First-principles data

We ran BEEF-vdW on NiC2N2S2 (C2/m) and found that its maximum spin magnetic moment on a single atom is 1.350 μB. When NiC2N2S2 (C2/m) is measured, the ordered moment is 1.75 μB (for Ni, at 1.5 K, by neutron diffraction, on a powder).
We ran PET-OMat-S (machine-learned potential) on Mg4SnTe4Se (Cm, #8) and found that its GH is 6.92 GPa, its Hill-averaged Young's modulus is 19.29 GPa, its highest Γ-point phonon frequency of the simulation cell is 280.5 cm⁻¹, its mixing enthalpy with respect to Imm2 Mg4SnTe5 and Imm2 Mg4SnSe5 is 0.758 meV atom⁻¹, its polycrystalline Poisson's ratio ν (Hill average) is 0.394 and its vL (polycrystal) is 3.212 km/s.
When a (100) slab of barium trisulfide (BaS3) (Aea2, #41) (13.7-Å-thick slab) is calculated with HISS (remark: doubtful: it includes the strain energy of another functional's geometry), the surface energy σ is 0.27 J/m2.
When a neutral vacancy on the O sublattice in CsK2CoO2 (I4/mmm, #139) (supercell of 30 atoms) is calculated with r2SCAN+rVV10 (remark: doubtful: the cell isn't fully relaxed), the total magnetic moment per cell is 10 μB and the maximum spin magnetic moment on a single atom is 1.869 μB.
When a neutral Ru-on-Rh antisite in RuRh2Ga3 (P4/mmm) (24-atom cell, from the pure elements) is calculated with TM (remark: doubtful: it includes the strain energy of another functional's geometry), the formation energy E_f is 0.71 eV.
We ran DFT-r2SCAN on Cd substituting for In in Cu2InGaTe4 (I-42m) (1 in 4) and found that its substitution energy is 0.16 eV.
We ran TM on N at the O position in LaSnO (P4/nmm, #129) (1 in every 8 substituted) (remark: doubtful) and found that its near-Fermi-level density of states (DOS, window half-width ≈ 0.4 eV) is 0.322 states/eV per atom.
When neutral interstitial H in Pt4PdCu4 (I4/mmm, #139) (supercell size: 27 atoms, reference: pure elements) is calculated with AM05 (remark: doubtful: it includes the strain energy of another functional's geometry), the formation energy E_f is 0.03 eV.
We ran PET-OMAD-S (machine-learned potential) on Ba8Au2P2TeSeS2 (Pm, #6) and found that its GH is 18.21 GPa, its Hill-averaged Young's modulus is 46.45 GPa, its highest Γ-point phonon frequency of the simulation cell is 215.4 cm⁻¹, its mixing enthalpy with respect to Pm Ba4AuPSeS and Pm Ba4AuPTeS is -8.662 meV atom⁻¹, its polycrystalline Poisson's ratio ν (Hill average) is 0.276 and its vL (polycrystal) is 3.304 km/s.
When Ag substituting for Cd in CdZn2Se3 (I-4m2) (1 in 5) is calculated with r2SCAN+D3(BJ)-ATM (remark: doubtful: the moment doesn't fit the electron count, so bands are partly filled on this k-mesh), the computed largest spacing between adjacent energy levels near the Fermi level is 1.332 eV and the computed electronic gap between occupied and empty levels is 0.000 eV.
We ran DD-RSH-CAM on a neutral vacancy on the Te sublattice in Ba2AgCuTe2F2 (P-4m2, #115) (supercell of 32 atoms) and found that its computed largest spacing between adjacent energy levels near the Fermi level is 2.753 eV and its computed electronic gap between occupied and empty levels is 2.753 eV.
When P at the Se position (site 3 of 4) in TiSnS2Se2 (P3m1, #156) (1 in every 16 substituted) is calculated with optB86b-vdW (remark: doubtful: the moment doesn't fit the electron count, so bands are partly filled on this k-mesh), the total magnetic moment per cell is 0.705 μB and the maximum spin magnetic moment on a single atom is 0.097 μB.
We ran MEAM (force field) on a (11-20) slab of Fe3Co2Ni (P3m1, #156) (6.1-Å-thick slab) (remark: not the ground state) and found that its surface energy σ is 2.22 J/m2.
We ran DFT-PBEsol on a neutral Te-on-As antisite (site 1 of 3) in Sc6As5Te (C2/m) (36-atom cell, from the pure elements) and found that its formation energy E_f is 0.47 eV.
We ran DFT-PBEsol on Bi substituting for Ge in BaInAuGe2 (I4mm) (1 in 10) and found that its substitution energy is 0.13 eV.
When the (11-20) surface of Ge3SeTe2 (P3m1) (6.1 Å film) is calculated with DFT-PBEsol, the surface energy σ is 0.45 J/m2.
When a (110) slab of Hf4ZrCo5 (P4/mmm, #123) (6.6-Å-thick slab) is calculated with DFT-PBEsol, the computed band gap is 0.00 eV.
We ran DFT-HSE06 on Au substituting for Cu in delafossite YCuO2 (R-3m) (1 in 7) and found that its substitution energy is 0.82 eV.
We ran DFT-PBEsol on Cu substituting for Ni in ZrNi2Si2 (I4/mmm) (1 in 10) and found that its near-Fermi-level density of states (DOS, window half-width ≈ 0.4 eV) is 0.548 states/eV per atom.
We ran DFT-HSE06 on LiSr4Nb3O12 (Im-3m, #229) and found that its E_form is -2.96 eV atom⁻¹.
When a neutral H interstitial in BaLa2Pt (R-3m) (28-atom cell, from the pure elements) is calculated with MACE-MPA-0 (machine-learned potential), the formation energy E_f is -0.74 eV.
We ran r2SCAN+SOC on the (11-20) surface of GeSi6C (R3m) (9.2 Å film) and found that its surface energy σ is 1.35 J/m2.
We ran PET-OMat-S (machine-learned potential) on LaCu4In (F-43m, #216) and found that its E_form is -0.22 eV atom⁻¹.
When a neutral Zn vacancy (next to 4 S) in Cd4Zn2S5Te (P3m1) (36-atom cell, from the pure elements) is calculated with DFT-r2SCAN, the formation energy E_f is 3.97 eV.
We ran DFT-r2SCAN on a (110) slab of VRh8 (I4/mmm, #139) (11.3-Å-thick slab) and found that its mean nearest-neighbour distance is 2.602 Å, its separation of the film's two opposite outermost atomic planes is 9.289 Å and its minimum interatomic distance is 2.572 Å.
We ran HSE12s on ZrRhPdAu (Pmmm, #47) (remark: doubtful: the average over energy may be far from the value at the Fermi level itself, and can even change the other way) and found that its near-Fermi-level density of states (DOS, window half-width ≈ 0.4 eV) is 0.257 states/eV per atom.
When a (010) slab of Ba2CaF6 (Immm, #71) (5.9-Å-thick slab) is calculated with DFT-r2SCAN, the mean nearest-neighbour distance is 2.353 Å, the separation of the film's two opposite outermost atomic planes is 5.654 Å and the minimum interatomic distance is 2.176 Å.
We ran RS-DDH on a neutral vacancy on the O sublattice (6-fold site) in KH3O2 (P21/c, #14) (supercell of 24 atoms) and found that its computed largest spacing between adjacent energy levels near the Fermi level is 8.638 eV and its computed electronic gap between occupied and empty levels is 8.638 eV.
We ran DFT-HSE06 on Na2CrF4 (P21/c, #14) and found that its computed largest spacing between adjacent energy levels near the Fermi level is 3.560 eV, its computed electronic gap between occupied and empty levels is 3.560 eV and its maximum spin magnetic moment on a single atom is 3.312 μB.
We ran PBEsol+D3(BJ) on the (110) surface of Se (Cmcm) (8.7 Å film) (remark: doubtful: it includes the strain energy of another functional's geometry) and found that its surface energy σ is 0.62 J/m2. When Se (P3121) is measured, the mean surface energy is 0.291 J/m² (sessile drop).
When P at the O position (next to 2 Al and 2 Mg) in calcium titanate-type magnesium aluminium oxide (1 in every 40 substituted) is calculated with PBE0, the computed largest spacing between adjacent energy levels near the Fermi level is 3.187 eV, the computed electronic gap between occupied and empty levels is 3.187 eV, the total magnetic moment per cell is 1 μB and the maximum spin magnetic moment on a single atom is 0.409 μB.
We ran DFT-HSE06 on Nb3Ru3GeSi2 (P-62m, #189) (remark: doubtful: it includes the strain energy of another functional's geometry) and found that its E_form is -0.71 eV atom⁻¹.